Compound; Symmetry; System; Method; Remark; Result; experimental value
Fe2Ni2PdPt; #10; +0.75% shear deformation between [001] and [010]; PBE; -; net magnetization 1.3 μB per atom; -
AuPb4; #68; +3% shear deformation between [100] and [001]; EAM (force field); -; "strain-induced change in total energy 0.773 meV per atom; shear stress 0.281 GPa"; -
Br6MgPbRb2; #123; under 1.5 GPa; PET-MAD-S 1.6 (machine-learned potential); -; volume per atom 34 A^3/atom; -
CdI2-type MgI2; P-3m1; -; LDA; -; harmonic average of the effective mass of holes over crystal directions 0.500 m_0; -
GeMg2O6Ti; #146; under uniaxial strain of +1% in the [0001] direction, other dimensions fixed; rigid-ion Morse (force field); -; "strain-induced change in total energy 0.890 meV per atom; uniaxial stress (tension positive) 2.763 GPa"; -
berlinite AlO4P; #154; under 20 GPa; MACE-MPA-0+D3(BJ) (machine-learned potential); -; volume per atom 10 A^3/atom; AlO4P (P3121) at ambient pressure: volume 12.89 Å³/atom (diffraction)
NNaO3; #160; -; PBE; -; ε_s 8; NNaO3 (phase not stated): static permittivity 6.85 (at 166 kHz)
H6Li2O10SSe; #1; +1.6% biaxial strain parallel to (010), zero out-of-plane strain; PBEsol; doubtful; harmonic average of the effective mass of holes over crystal directions 4.825 m_0; -
Al3B2GaP6; #157; -; LDA; -; conduction-band effective mass 0.36 m_0; -
ScBa2Ni3O7; Pmmm; at 8 GPa; HSEsol; -; largest local spin magnetic moment μ_spin 1.347 Bohr magnetons; -
GeSi3; #156; +2.4% biaxial strain parallel to (0001), zero out-of-plane strain; PBE; -; conduction-band effective mass 0.12 m_0; -
Cd3ZnSe4; P3m1; -; PBE; -; volume per atom 28 A^3/atom; -
Mg2O3Zn; #139; -; HSE06@PBE; -; calculated smallest valence-to-conduction band gap at the same k-point 5.080 eV; -
O5TiW; #38; -3.6% biaxial strain parallel to (001); RPBE; -; calculated energy gap 0.0 eV; -
Mg3SSeTe; #156; -; PBE; -; harmonic average of the effective mass of holes over crystal directions 0.519 m_0; -
Ge4Ni2PtRu; #6; -; LAK; -; volume per atom 15 A^3/atom; -
Fe2LiO4Sc; #123; under 8 GPa; PBE; -; "unit-cell parameter a 3.706 Å; c 5.579 Å; theoretical density 4.933 g/cc; mean nearest-neighbour (NN) spacing 1.971 Å; minimum distance from Fe to its nearest neighbors 1.854 Å; longest Fe bond length in the first coordination shell 1.854 Å"; -
I2Ni; -; free-standing 2D crystal; PBE; without LO-TO splitting; highest-frequency Γ mode without LO–TO splitting 165 cm⁻¹; -
B2MnTa; #38; -; r2SCAN; -; net magnetization 0.6 μB per atom; -
CuNb; #187; -; PET-OMat-S (machine-learned potential); -; "elastic tensor component C11 156.5 GPa; elastic tensor component C12 200.2 GPa; elastic tensor component C13 82.21 GPa; elastic tensor component C33 239.6 GPa; elastic tensor component C44 47.47 GPa"; -
AlGa2P4Y; #6; -; MACE-MPA-0 (machine-learned potential); -; volume per atom 23 A^3/atom; -
CNNbTa; #156; under uniaxial strain of +2.4% in the [0001] direction, other dimensions fixed; r2SCAN; -; "mean nearest-neighbour (NN) spacing 2.259 Å; minimum distance from N to its nearest neighbors 2.273 Å; longest N bond length in the first coordination shell 2.292 Å"; -
GaIn2O6Sc; #146; -; r2SCAN; doubtful: it includes the strain energy of another functional's geometry; enthalpy of formation -2.4 eV atom⁻¹; -
HfC; P63/mmc; -; rSCAN; -; average DOS within approximately ±0.2 eV of the Fermi level 0.075 states/eV per atom; -